Calculated properties

Compound	Space group	Functional	Result	experiment
trigonal CsFe(SO<sub>4</sub>)<sub>2</sub>	P-3	r2SCANh	computed minimum direct band gap 3.29 eV; crystallographic density D<sub>x</sub> 3.44 g/cm3	-
Ag1 F8 W1	P21	r2SCAN+U	computed minimum direct band gap 1.04 eV	-
Rb2AgLuCl6	Fm-3m	DFT-HSE06	computed minimum direct band gap 5.59 eV; crystallographic density D<sub>x</sub> 3.68 g/cm3; E<sub>hull</sub> (compound itself excluded from the hull) -2 meV per atom	-
hexagonal CsScTe<sub>2</sub>	P6<sub>3</sub>/mmc	DFT-PBE	computed minimum direct band gap 1.42 eV	-
KOsO4Cl	F-43m	DFT-HSE06	computed minimum direct band gap 2.99 eV	-
cubic NaLi<sub>3</sub>Cl<sub>4</sub>	Pm-3m	r2SCAN0	computed minimum direct band gap 8.56 eV; crystallographic density D<sub>x</sub> 2.12 g/cm3; E<sub>hull</sub> (compound itself excluded from the hull) 30 meV per atom	-
monoclinic MoClF<sub>2</sub>	Cc	r2SCAN+U	computed minimum direct band gap 3.51 eV	-
CuMnO(PO4)	C2/c	r2SCANh	computed minimum direct band gap 1.56 eV; crystallographic density D<sub>x</sub> 4.41 g/cm3	-
Dion–Jacobson layered perovskite RbCa<sub>2</sub>Nb<sub>3</sub>O<sub>10</sub>	-	DFT-HSE06	computed minimum direct band gap 3.60 eV; crystallographic density D<sub>x</sub> 4.38 g/cm3; E<sub>hull</sub> (compound itself excluded from the hull) 40 meV per atom	-
monoclinic Pt<sub>3</sub>BrCl<sub>5</sub>	C2/m	DFT-HSE06	computed minimum direct band gap 2.81 eV	-
orthorhombic Be<sub>2</sub>(SO<sub>4</sub>)F<sub>2</sub>	Fdd2	DFT-HSE06	computed minimum direct band gap 9.11 eV	-
SrSnF6	Fm-3m	PBE0	computed minimum direct band gap 8.88 eV; crystallographic density D<sub>x</sub> 3.16 g/cm3; E<sub>hull</sub> (compound itself excluded from the hull) -83 meV per atom	-
tetragonal RaAl<sub>2</sub>O<sub>4</sub>	I-4	DFT-r2SCAN	computed minimum direct band gap 4.37 eV	-
orthorhombic Li<sub>2</sub>SiO<sub>3</sub>	Cmc2<sub>1</sub>	r2SCANh	computed minimum direct band gap 7.35 eV; crystallographic density D<sub>x</sub> 2.57 g/cm3; E<sub>hull</sub> (compound itself excluded from the hull) -41 meV per atom	density = 2.48 g/cm³
β-BaCu<sub>2</sub>S<sub>2</sub>	-	DFT-HSE06	computed minimum direct band gap 1.42 eV	BaCu2S2 (α, Pnma): band gap = 2.3 eV
tetragonal Rb<sub>2</sub>HgF<sub>4</sub>	I4/mmm	DFT-HSE06	computed minimum direct band gap 5.22 eV	-
tetragonal Al<sub>4</sub>Sb<sub>3</sub>As	I-42m	DFT-HSE06	computed minimum direct band gap 1.67 eV	-
Li2ThO3	Cmmm	DFT-HSE06	computed minimum direct band gap 4.99 eV	-
trigonal Rb<sub>2</sub>SF<sub>6</sub>	P-3m1	DFT-r2SCAN	computed minimum direct band gap 4.30 eV	-
rhombohedral Tl<sub>3</sub>AsTe<sub>3</sub>	R3m	DFT-HSE06	computed minimum direct band gap 0.73 eV	-
rhombohedral MgMn(CO<sub>3</sub>)<sub>2</sub>	R-3	r2SCAN+U	computed minimum direct band gap 4.59 eV	-
monoclinic YNbN<sub>2</sub>I<sub>2</sub>	P2<sub>1</sub>/m	r2SCAN+D4	computed minimum direct band gap 2.12 eV	-
hexagonal RbAcS<sub>2</sub>	P6<sub>3</sub>/mmc	DFT-HSE06	computed minimum direct band gap 3.93 eV; crystallographic density D<sub>x</sub> 4.73 g/cm3	-
tetragonal Hg<sub>2</sub>GeSe<sub>4</sub>	I-4	HSEsol	computed minimum direct band gap 1.21 eV; computed electronic band gap E<sub>g</sub> with SOC included 1.08 eV; crystallographic density D<sub>x</sub> 7.20 g/cm3; E<sub>hull</sub> (compound itself excluded from the hull) -13 meV per atom	band gap = 1.17 eV (low-temperature tetragonal), optical gap = 1.17 eV (at an unstated temperature, by diffuse reflectance), density = 7.241 g/cm³ (low-temperature tetragonal, 150 K, calculated from lattice parameters, X-ray)
orthorhombic KCu<sub>2</sub>TaSe<sub>4</sub>	Ama2	DFT-PBE	computed minimum direct band gap 1.69 eV	-
CuGaCl4	P-42c	DFT-HSE06	computed minimum direct band gap 3.86 eV	-
tetragonal K<sub>3</sub>CoO<sub>4</sub>	I-42m	DFT-r2SCAN	computed minimum direct band gap 1.15 eV	-
rhombohedral BaSrHg<sub>2</sub>O<sub>4</sub>	R-3m	DFT-HSE06	computed minimum direct band gap 4.06 eV; crystallographic density D<sub>x</sub> 6.48 g/cm3; E<sub>hull</sub> (compound itself excluded from the hull) 13 meV per atom	-
Ru2Ge3	P-4c2	DFT-HSE06	computed minimum direct band gap 0.78 eV	band gap = 0.34 eV (tetragonal (high-temperature), high-temperature phase, from resistivity, resistivity vs temperature)
tetragonal NaLiB<sub>2</sub>O<sub>4</sub>	I-4	r2SCAN+rVV10	computed minimum direct band gap 8.11 eV	-
triclinic LiBe<sub>2</sub>(BO<sub>3</sub>)F<sub>2</sub>	P1	DFT-HSE06	computed minimum direct band gap 8.49 eV	-
monoclinic Ba<sub>2</sub>LaIrO<sub>6</sub>	C2/m	DFT-HSE06	computed minimum direct band gap 1.32 eV; crystallographic density D<sub>x</sub> 7.46 g/cm3; E<sub>hull</sub> (compound itself excluded from the hull) -27 meV per atom	-